CuFeHf2O6 (Pc)
functional: r2SCAN+U
V/N: 11.9 Å³ per atom

TiMo6Co (R-3m), double counting: fixed, kelvin: 600
functional: PBEsol+DMFT at 600 K with a fixed double counting, paramagnetic
PM-state E_gap (DMFT): 0.0 eV
DMFT mass renormalization: 1.70
Sommerfeld coefficient γ per formula unit from DMFT: 29.6 mJ/(mol K²)
largest long-lived local moment of the paramagnet along a single axis from dynamical mean-field theory: 0.80 Bohr magnetons
largest equal-time local moment ⟨m_z²⟩^(1/2) from dynamical mean-field theory (DMFT): 1.76 Bohr magnetons

Sc2Si2N4Se (Amm2)
functional: r2SCAN+rVV10
mass per unit volume: 3.83 g/cc
cohesive energy: 6.00 eV atom⁻¹

K13Cu15Te14 (P3)
functional: optB86b-vdW
V/N: 28.3 Å³ per atom

Nb2VSe8S (P21/m)
functional: r2SCAN+rVV10
mass per unit volume: 5.92 g/cc
cohesive energy: 4.35 eV atom⁻¹
Fermi-level density of states: 0.16 per eV per atom

GaCl2F (P-1)
functional: r2SCAN+rVV10
E_f: -1.85 eV atom⁻¹

ZrIrS4 (P2/m)
functional: r2SCAN+rVV10
V/N: 19.8 Å³ per atom

Co3Ni4Ge (0001) surface (R-3m)
functional: r2SCAN
surface energy γ: 1.79 J/m^2

LaMoN3 (C2/c)
functional: r2SCAN
mass per unit volume: 5.63 g/cc
energy relative to competing phases: -10 meV/atom
cohesive energy: 5.89 eV atom⁻¹

Ti2SiO6 (I-4)
functional: r2SCAN
mass per unit volume: 3.17 g/cc
energy relative to competing phases: 33 meV/atom
cohesive energy: 6.65 eV atom⁻¹

Mg5Fe3H20 (I-4m2)
functional: r2SCAN
mass per unit volume: 2.63 g/cc
energy relative to competing phases: 45 meV/atom
cohesive energy: 2.69 eV atom⁻¹

CuPtS2 (P-4m2)
functional: r2SCAN+rVV10
V/N: 17.7 Å³ per atom

CdZn2TeSe2 (Imm2)
functional: r2SCAN+rVV10
E_f: -0.68 eV atom⁻¹

HfFe3Ag2As4 (P4mm)
functional: r2SCAN+rVV10
E_f: -0.23 eV atom⁻¹

V4Fe3Si (Fmm2), non-spin-polarized
functional: r2SCAN
E_f: 0.10 eV atom⁻¹

Mn3CrO6 (Ia-3)
functional: r2SCAN+U
V/N: 10.4 Å³ per atom

BiHg4GaS4 (F-43m)
functional: r2SCAN+rVV10
V/N: 34.8 Å³ per atom

Ca5Cr3O13 (P63/m)
functional: r2SCAN
total magnetic moment per atom: 0.10 μB per atom

SnGeS2 (P21)
functional: HSE06
calculated band gap: 2.13 eV

TiTa2W2B4C3 (P-6m2)
functional: r2SCAN, harmonic
min ω_opt(Γ) (r2SCAN, < 0 if imaginary): 93 cm⁻¹
maximum Γ-point phonon frequency ω_max (r²SCAN, no non-analytic term correction): 938 cm⁻¹
r2SCAN minimum phonon frequency ω_min over cell-doubling modes (< 0 if imaginary): 49 cm⁻¹
frequency of the most unstable phonon mode from r2SCAN (negative, or 0 if all modes are stable): 0 cm⁻¹
maximum phonon energy ħω_max (r²SCAN): 953 cm⁻¹
mode-averaged phonon frequency ω_avg from the r2SCAN meta-GGA: 475 cm⁻¹

MnFeSn (Pnma)
functional: r2SCAN
remark: the magnetic order is undecided
maximum local magnetic moment: 3.62 Bohr magnetons
J_s: 1.45 T
spin polarization ratio at the Fermi energy (absolute value): 26 %
lowest energy among non-FM spin configurations, referenced to FM: 2 meV per magnetic atom

Cu2NiIn (Fm-3m)
functional: r2SCAN
V/N: 13.4 Å³ per atom

Fe3CoSb4 (P2/m)
functional: r2SCAN
V/N: 18.1 Å³ per atom

FePO4 (P-1)
functional: r2SCANh
maximum local magnetic moment: 3.90 Bohr magnetons
J_s: 0.00 T
lowest energy among non-FM spin configurations, referenced to FM: -22 meV per magnetic atom
experiment: FePO4 (Pnma): ordered moment = 4.15 μB (for Fe, at 2 K, by neutron diffraction, on a powder)

YOsO4 (P21)
functional: HSE06
maximum local magnetic moment: 1.25 Bohr magnetons
J_s: 0.00 T
lowest energy among non-FM spin configurations, referenced to FM: -195 meV per magnetic atom

BaReO3 (Pm-3m)
functional: HSE06
total magnetic moment per atom: 0.00 μB per atom

ScHf2N (C2221)
functional: r2SCAN
mass per unit volume: 9.83 g/cc
energy relative to competing phases: 108 meV/atom
cohesive energy: 6.38 eV atom⁻¹
Fermi-level density of states: 0.70 per eV per atom

Mg2Fe2Se5 (Pbcm)
functional: r2SCAN+rVV10
total magnetic moment per atom: 0.00 μB per atom

Pb3ZrO5 (I4mm)
functional: r2SCAN+rVV10
calculated smallest direct band-gap energy E_g,dir: 3.03 eV

MoFe (R-3m)
functional: r2SCAN
V/N: 13.5 Å³ per atom

defect pyrochlore TlTaO3
functional: r2SCAN
mass per unit volume: 9.50 g/cc
cohesive energy: 6.19 eV atom⁻¹

ZnBe5N4 (R3m)
functional: HSE06
calculated band gap: 3.44 eV